DFT results

Task: estimate the r²SCAN result for Nd2ZnGa (space group Fm-3m, No. 225) (remark: 4f levels left out).
Answer: calculated bandgap energy 0.00 eV

Q: What does r2SCAN+rVV10 give for BaIn2O4 (space group Fd-3m)?
A: The calculated bandgap energy is 2.12 eV.
As measured, BaIn2O4 (monoclinic, P21/c) has a band gap of 2.8 eV (powder, diffuse reflectance).